Calculated properties

triclinic CuWO4 in P-1, at 3 GPa; r²SCAN; average volume per atom 11 Å³ per atom [experiment: CuWO4 (P-1) at ambient pressure: volume 11.10 Å³/atom (diffraction)]
Fe3CoPdCu in P3m1; PBEsol; average volume per atom 12 Å³ per atom
Fe3Co3Pt2 in Fmmm, (010) in-plane biaxial strain of -2.25%; PBEsol; electronic DOS in a window of about ±0.2 eV centered on the Fermi energy 1.025 states/eV per atom; spin polarization near the Fermi level -40.16 %; largest on-site spin moment 2.695 μB; mean in-plane normal stress in the tension-positive convention -7.143 GPa
BaMn2Al2 in I4/mmm; HSE12; average volume per atom 26 Å³ per atom
Ga2BNAs2 in P3m1; PET-OMat-S (machine-learned potential); G_VRH 54.23 GPa; Young's modulus E in the Hill approximation 136.3 GPa; elastic tensor component C11 152.8 GPa; elastic tensor component C12 49.20 GPa; elastic tensor component C13 57.82 GPa; elastic tensor component C33 221.8 GPa
GaS in R-3m, (10-10) in-plane biaxial strain of -1%; r2SCAN+rVV10; computed smallest direct gap 2.164 eV [experiment: GaS (3-layer polytype, R-3m): band gap 2.55 eV (film, room-temperature photoluminescence)]
CsRbCd2SbAs in P4mm; HSE06; density ρ 5.266 g/cm³; mean nearest-neighbour (NN) spacing 3.146 Å
Ba3Pb5O8 in I4mm; PBEsol; formation energy from the elements -1.7 eV/atom
TiSn3O8 in Immm, +1% biaxial strain in the (001) plane; r²SCAN; computed smallest direct gap 2.377 eV
PbCd2SeTe2 in Cm; GLLB-SC; computed smallest direct gap 2.402 eV
ordered SrTa0.5Nb0.5NO2 in P4cc, at 7.5 GPa; HSE06; computed smallest direct gap 2.562 eV
Mo3Cu in Pm-3n; EAM (force field) (remark: without LO-TO splitting); highest optical phonon frequency at Γ 350 1/cm